{"formula": "HgTl₂F₆", "sg": "P4/nmm, tetragonal", "xc": "DFT-HSE06", "calculated direct gap E_g^dir [eV]": 1.86}
{"formula": "Mg3Sb2", "sg": "Ia-3", "xc": "r2SCAN+rVV10", "E_f [eV per atom]": -0.49, "measured": "Mg3Sb2 (α, P-3m1): formation enthalpy = -71.74 kcal/mol, or -0.6222 eV/atom (298 K)"}
{"formula": "ZrAgCsSe₃", "sg": "Cmcm, orthorhombic", "xc": "DFT-r2SCAN", "volume [Å3/atom]": 28.5}
{"formula": "Al₃Cu₃Zr₂", "sg": "Im3̄m, cubic", "xc": "DFT-r2SCAN", "E_f [eV per atom]": -0.30}
{"formula": "strontium hydride bromide", "sg": "P4/nmm, tetragonal", "xc": "DFT-r2SCAN", "density ρ [g/cc]": 4.28, "atomisation energy per atom [eV per atom]": 3.43, "measured": "density = 4.24 g/cm³ (PbFCl type)"}
{"formula": "V₆CrLiO₈", "sg": "C2/m, monoclinic", "xc": "r2SCAN+U", "calculated direct gap E_g^dir [eV]": 0.75}
{"formula": "CdCa₂P₂", "sg": "Cmc2₁, orthorhombic", "xc": "r2SCAN+rVV10", "volume [Å3/atom]": 23.4, "measured": "volume = 23.95 Å³/atom (296 K, diffraction)"}
{"formula": "YPt2", "sg": "Fd-3m", "xc": "DFT-r2SCAN", "E_f [eV per atom]": -1.17}